Computed values

CaV2O5 in P21/m, Pb at the vanadium position, 1/8 substitution by r2SCAN50 -> computed largest spacing between adjacent energy levels near the Fermi level 3.795 eV, computed E_LUMO − E_HOMO 3.795 eV, cell spin magnetic moment 3 μB, maximum local spin moment 1.043 μB
Pb3Sn3Se2Te4 in Cm, Na at the Pb position (site 3 of 3), 1/9 substitution by HSE (remark: doubtful: the k-points may have missed a band edge, or a crossing of bands) -> computed largest spacing between adjacent energy levels near the Fermi level 0.513 eV, computed E_LUMO − E_HOMO 0.000 eV
gallium selenide in P-6m2 by CAM-B3LYP -> computed largest spacing between adjacent energy levels near the Fermi level 4.297 eV, computed E_LUMO − E_HOMO 4.297 eV [observed: band gap = 2.03 eV (300 K, quoted from Bube 1960)]
GdTlS2 in R-3m, P at the S position, 12.5% P doping by r²SCAN -> computed largest spacing between adjacent energy levels near the Fermi level 1.165 eV, computed E_LUMO − E_HOMO 0.000 eV
Ba7Sr4Ca in P-3m1 by B3LYP (remark: doubtful) -> computed largest spacing between adjacent energy levels near the Fermi level 0.318 eV, computed E_LUMO − E_HOMO 0.318 eV
ordered Cd0.8Zn0.2Se0.2Te0.8 in Cm, neutral Te vacancy (site 2 of 4), simulation box of 30 atoms by HSE -> computed largest spacing between adjacent energy levels near the Fermi level 1.919 eV, computed E_LUMO − E_HOMO 1.919 eV
Li18Th9As16Se2 in C2/m, near configuration by r²SCAN -> computed largest spacing between adjacent energy levels near the Fermi level 1.371 eV, computed E_LUMO − E_HOMO 0.000 eV
ordered Mg0.5Cd0.5S in P3m1, In at the Cd position (site 2 of 3), 1/9 substitution by DFT-LDA -> computed largest spacing between adjacent energy levels near the Fermi level 1.323 eV, computed E_LUMO − E_HOMO 0.000 eV
rhombohedral arsenic telluride, Ag at the As position, 1/14 substitution by HSE06+D3(BJ) -> computed largest spacing between adjacent energy levels near the Fermi level 0.643 eV, computed E_LUMO − E_HOMO 0.000 eV [observed: undoped As2Te3 (amorphous): optical gap = 0.82 eV (298 K, Tauc extrapolation, quadratic law, optical absorption)]
La3SbO3 in P-1, Si at the Sb position, 1/4 substitution by HSE (remark: doubtful) -> computed largest spacing between adjacent energy levels near the Fermi level 0.726 eV, cell spin magnetic moment 0.000 μB, maximum local spin moment 0.000 μB
chalcopyrite zinc tin arsenide, Ta at the Sn position, 1/8 substitution by HSE (remark: doubtful) -> computed largest spacing between adjacent energy levels near the Fermi level 0.339 eV [observed: undoped ZnSnAs2 (I-42d): band gap = 0.7 eV]
K3Cu3As2 in R-3m, neutral K vacancy (18-fold site), 32-atom cell by DFT-LDA -> computed largest spacing between adjacent energy levels near the Fermi level 0.965 eV, computed E_LUMO − E_HOMO 0.000 eV